Calculations on CdZn<sub>3</sub>Se<sub>2</sub>Te<sub>2</sub> in R3m, No. 160 (+2.25% uniaxial strain along [11-20]) with PBEsol yield a cell volume per atom of 26.7 Å^3/atom.
With HSE06, we obtain for In<sub>2</sub>Ga<sub>3</sub>NAs<sub>4</sub> in R3m, No. 160 (+3% biaxial strain in the (0001) plane) a theoretical electronic band gap of 0.00 eV.
Calculations on Ag2AuTlTiS4 in P-42m with PBEsol yield a CBM effective mass of 0.94 mₑ.
With HSE06, we obtain for NbRh in P4/mmm (+0.8% biaxial strain in the (100) plane) a theoretical electronic band gap of 0.00 eV. As measured, unstrained NbRh (L1_0, P4/mmm) has a band gap of 0 eV (a metal, no gap).
Calculations on SrMg2InSn in I4mm (+5.4% shear strain between [110] and [001]) with HSE06 yield a DOS near E<sub>F</sub> (about ±0.2 eV) of 0.224 states/eV per atom, an elastic strain energy of 8.782 meV per atom and a shear stress τ of 1.838 GPa.
With PBEsol, we obtain for Ga<sub>4</sub>SiO<sub>8</sub> in C2/m, No. 12 an ε<sub>s</sub> of 11.0.
Calculations on Ba4SSe3 in Cmmm (-2.4% biaxial strain in the (100) plane) with PET-OMAD-S+D3(BJ) (machine-learned potential) yield a cell volume per atom of 32.2 Å^3/atom.
Calculations on Al<sub>2</sub>ScPd<sub>3</sub> in P4/mmm, No. 123 with PBEsol yield a compression modulus of 150 GPa.
With HISS, we obtain for CsMgSbBr<sub>6</sub> in P312, No. 149 (at 3 GPa) (remark: without LO-TO splitting) an ω<sub>max</sub>(Γ) of 273 cm⁻¹.
With SOGGA, we obtain for ScPt2In in P4/mmm a cell volume per atom of 17.1 Å^3/atom.
With vdW-DF2, we obtain for La<sub>6</sub>MnZnN<sub>2</sub> in I4/mmm, No. 139 (-2.4% biaxial strain in the (110) plane) a DOS near E<sub>F</sub> (about ±0.2 eV) of 0.945 states/eV per atom, a spin polarisation in the vicinity of the Fermi level of -6.58 % and a largest on-site spin moment of 3.592 Bohr magnetons.
With PET-MAD-S 1.6 (machine-learned potential), we obtain for Cs<sub>3</sub>RhF<sub>6</sub> in R-3, No. 148 a cell volume per atom of 21.2 Å^3/atom.
Calculations on SbTaO<sub>4</sub> in Pnc2, No. 30 with r²SCAN yield a cell volume per atom of 13.5 Å^3/atom. In experiments on SbTaO4 (Pnna), the volume is 13.37 Å³/atom (diffraction).
With r²SCAN, we obtain for BaTeS2 in P4mm a lattice parameter a of 5.192 angstrom, a unit-cell parameter c of 4.239 angstrom, a density of 4.781 g/cc, an avg. NN distance r<sub>NN</sub> of 2.822 angstrom and an average distance d<sub>avg</sub> from S to the 2 nearest atoms of 2.657 angstrom.
Calculations on CuCNS in P63mc (-0.5% biaxial strain in the (10-10) plane) with r²SCAN (remark: without LO-TO splitting) yield an ω<sub>max</sub>(Γ) of 2213 cm⁻¹. In the lab, unstrained CuCNS (3-layer polytype, R3m) shows a highest zone-centre phonon of 2173 cm⁻¹ (powder, Raman).
With HSE06, we obtain for MoNiAl<sub>2</sub> in Fm-3m, No. 225 (+1% biaxial strain in the (001) plane) a lowest zone-center optical phonon frequency (negative if imaginary) of 188.3 cm⁻¹.
With HSE06, we obtain for LaAlB<sub>2</sub>O<sub>6</sub> in R-3, No. 148 a theoretical electronic band gap of 7.09 eV.
Calculations on CrNi<sub>4</sub> in I4/m, No. 87 with r²SCAN yield a DOS near E<sub>F</sub> (about ±0.4 eV) of 1.272 states/eV per atom and a highest phonon frequency at q = 0 for the cell used in the calculation of 292.1 cm⁻¹.
With optB86b-vdW, we obtain for Ga<sub>3</sub>NP<sub>2</sub> in C222, No. 21 (remark: doubtful: it includes the strain energy of another functional's geometry) a formation energy of -0.32 eV/atom.
Calculations on GaAl<sub>5</sub> in P-6m2, No. 187 with BLYP (remark: doubtful: it includes the strain energy of another functional's geometry) yield a formation energy of 0.09 eV/atom.
With PBEsol, we obtain for Pb<sub>2</sub>Fe<sub>2</sub>OS<sub>2</sub>F<sub>2</sub> in I4/mmm, No. 139 (-3% biaxial strain in the (001) plane) (remark: without LO-TO splitting) an ω<sub>max</sub>(Γ) of 627 cm⁻¹.
Calculations on CdI2-type hafnium diselenide with rev-vdW-DF2 yield a lowest zone-center optical phonon frequency (negative if imaginary) of 93.51 cm⁻¹.
Calculations on Pd3Nb2O8 in P-1 (on the lattice of Cu3Nb2O8) with HSE12s (remark: doubtful) yield a theoretical direct band gap of 1.981 eV.
With r²SCAN, we obtain for Ge<sub>5</sub>SSe<sub>2</sub>Te<sub>2</sub> in R-3m, No. 166 (remark: doubtful: the gap is so narrow that the bands may be crossed or inverted) a theoretical electronic band gap of 0.10 eV.
With HSE06, we obtain for ZnTiN2 in P3m1 a theoretical direct band gap of 2.469 eV.
With WC, we obtain for BaCaMo<sub>2</sub>O<sub>8</sub> in I-4, No. 82 a compression modulus of 71 GPa.
With LDA, we obtain for MnNi4 in I4/m (remark: doubtful: it includes the strain energy of another functional's geometry) a formation energy of 0.04 eV/atom.
Calculations on ZrHfN2 in R-3m with LDA yield a DOS near E<sub>F</sub> (about ±0.2 eV) of 0.304 states/eV per atom and an average Fermi velocity of 8.879 10⁵ m/s.
Calculations on Ti<sub>2</sub>Sn<sub>3</sub>S<sub>7</sub>Se<sub>3</sub> in P3m1, No. 156 with r²SCAN+D3(BJ) yield a m<sub>h</sub>* (harmonic average over directions) of 0.196 mₑ, a VRH shear modulus G of 23.74 GPa, a VRH-averaged elastic modulus E of 58.63 GPa, a C<sub>11</sub> of 135.4 GPa and a C<sub>12</sub> of 33.21 GPa.
With HSE06, we obtain for Rh<sub>2</sub>CuAl in P4/mmm, No. 123 a DOS near E<sub>F</sub> (about ±0.2 eV) of 0.599 states/eV per atom, an average Fermi velocity of 4.339 10⁵ m/s, a VRH shear modulus G of 86.88 GPa, a VRH-averaged elastic modulus E of 228.9 GPa, a C<sub>11</sub> of 349.5 GPa and a C<sub>12</sub> of 105.9 GPa.
Calculations on TiAuB in Cmcm, No. 63 with PBEsol yield a θ<sub>D</sub> from the mean sound velocity of 465.7 K.
With HSE06, we obtain for Cu<sub>2</sub>GaSi in P4/mmm, No. 123 (remark: doubtful: it includes the strain energy of another functional's geometry) a formation energy of 0.11 eV/atom.